Calculated properties

HSE06 gives delafossite CuFeO2 a position of the strongest IR peak (HSE06) of 326 cm⁻¹, a HSE06 integrated intensity of the strongest infrared band of 2027 km/mol per formula unit, a ΣI_IR/V (all modes, HSE06) of 58.95 km/mol per Å³, a HSE06-calculated ratio of the strongest infrared line's strength to the summed strength of all lines of 75 % and a highest Γ-point phonon frequency without LO–TO splitting (HSE06) of 697 cm⁻¹. In the lab, CuFeO2 (R-3m) shows a highest zone-centre phonon of 692 cm⁻¹ (delafossite 3R rhombohedral, single crystal, 300 K, polarized micro-Raman).
HSE06 gives Ba3YRuO6 (R-3c, No. 167) (remark: with a line 94% as strong at 453 cm⁻¹) a position of the strongest IR peak (HSE06) of 380 cm⁻¹.
HSE06 gives Ba2CeO4 (P-62m, No. 189) (remark: with a line 90% as strong at 158 cm⁻¹) a position of the strongest IR peak (HSE06) of 368 cm⁻¹.
HSE06+D3 gives Be3I4Br2 (Pna2_1, No. 33) a position of the strongest IR peak (HSE06) of 423 cm⁻¹, a HSE06 integrated intensity of the strongest infrared band of 1415 km/mol per formula unit, a ΣI_IR/V (all modes, HSE06) of 10.70 km/mol per Å³ and a HSE06-calculated ratio of the strongest infrared line's strength to the summed strength of all lines of 48 %.
HSE06+D3 gives Cd2ZnO3 (Cmc2_1, No. 36) (remark: with a line 96% as strong at 325 cm⁻¹) a position of the strongest IR peak (HSE06) of 383 cm⁻¹.
HSE06 gives KNaFeGeO4 (I-4) (remark: with a line 99% as strong at 434 cm⁻¹) a position of the strongest IR peak (HSE06) of 705 cm⁻¹.
HSE06 gives InSbS (Pnma) (remark: with a line 95% as strong at 288 cm⁻¹) a position of the strongest IR peak (HSE06) of 241 cm⁻¹.
HSE06 gives BeGeN2 (Pna2_1, No. 33) (remark: with a line 88% as strong at 724 cm⁻¹) a position of the strongest IR peak (HSE06) of 687 cm⁻¹.
HSE06+D3 predicts that AlAsTe (Pnma) (remark: relaxed again to a c axis 6% shorter than its try's, with a line 91% as strong at 384 cm⁻¹) has a position of the strongest IR peak (HSE06) of 267 cm⁻¹.
HSE06 predicts that Ag3SbSe2S2 (Pmn2_1, No. 31) has a position of the strongest IR peak (HSE06) of 342 cm⁻¹, a HSE06 integrated intensity of the strongest infrared band of 349 km/mol per formula unit, a ΣI_IR/V (all modes, HSE06) of 5.53 km/mol per Å³, a HSE06-calculated ratio of the strongest infrared line's strength to the summed strength of all lines of 30 % and a highest Γ-point phonon frequency without LO–TO splitting (HSE06) of 349 cm⁻¹.
HSE06+D3 predicts that YScO3 (R-3, No. 148) (remark: with a line 97% as strong at 405 cm⁻¹) has a position of the strongest IR peak (HSE06) of 320 cm⁻¹.
HSE06 predicts that RbPrCdSe3 (Cmcm, No. 63) (remark: with a line 87% as strong at 122 cm⁻¹) has a position of the strongest IR peak (HSE06) of 115 cm⁻¹.
HSE06 predicts that LiSr2AlBi2H2 (P-4m2, No. 115) (remark: with a line 96% as strong at 775 cm⁻¹) has a position of the strongest IR peak (HSE06) of 722 cm⁻¹.
HSE06 predicts that Ag2CrIO6 (R3, No. 146) has a position of the strongest IR peak (HSE06) of 461 cm⁻¹, a HSE06 integrated intensity of the strongest infrared band of 1786 km/mol per formula unit, a ΣI_IR/V (all modes, HSE06) of 41.87 km/mol per Å³, a HSE06-calculated ratio of the strongest infrared line's strength to the summed strength of all lines of 32 % and a highest Γ-point phonon frequency without LO–TO splitting (HSE06) of 687 cm⁻¹.
HSE06+D3 gives AlHfTe3 (R-3, No. 148) (remark: with a line 81% as strong at 127 cm⁻¹) a position of the strongest IR peak (HSE06) of 310 cm⁻¹.
HSE06 predicts that ilmenite-type NiTiO3 (remark: with a line 83% as strong at 539 cm⁻¹) has a position of the strongest IR peak (HSE06) of 306 cm⁻¹.